MoReN (space group P63mc)
functional: r2SCAN
cell volume per atom: 11.7 Å3/atom

wurtzite ZnO (space group P63mc)
functional: r2SCAN
cell volume per atom: 11.8 Å3/atom
expt.: volume = 11.90 Å³/atom (293 K, diffraction)

Ti₂ClF₇ (space group C2/c)
functional: r2SCAN
cell volume per atom: 19.9 Å3/atom

AlNdO₃ perovskite (space group R-3c)
functional: r²SCAN+U
cell volume per atom: 10.6 Å3/atom
expt.: volume = 10.69 Å³/atom (diffraction)

Ba₂Ge₂BN (space group P2₁/m)
functional: r²SCAN+rVV10
cell volume per atom: 24.6 Å3/atom

GaMg₂F₇ (space group P4₂/mnm)
functional: r2SCAN
cell volume per atom: 11.3 Å3/atom

Ti3C2N (space group Immm)
functional: r2SCAN
cell volume per atom: 9.9 Å3/atom

SrSiP₂ (space group C2/c)
functional: r2SCAN
cell volume per atom: 23.0 Å3/atom

Ta₂Sr₄S₉ (space group P321)
functional: r2SCAN
cell volume per atom: 25.0 Å3/atom

W₁₂In₇ZnO₄₈ (space group P1)
functional: r2SCAN
cell volume per atom: 18.2 Å3/atom

RhLaGe (space group P4/nmm)
functional: r2SCAN
cell volume per atom: 22.0 Å3/atom

Al₄Si₃₃C₃₆ (space group P1)
functional: r²SCANh
cell volume per atom: 10.4 Å3/atom

SnCs₄Se₄ (space group P-43n)
functional: r²SCAN+rVV10
cell volume per atom: 42.2 Å3/atom

SnHfO₄ (space group Cmmm)
functional: r²SCAN+rVV10
cell volume per atom: 12.3 Å3/atom

CaN₇ (space group C2/m)
functional: r2SCAN
cell volume per atom: 21.8 Å3/atom

AlGa₂Pt₂ (space group P3m1)
functional: r²SCAN+rVV10
cell volume per atom: 16.0 Å3/atom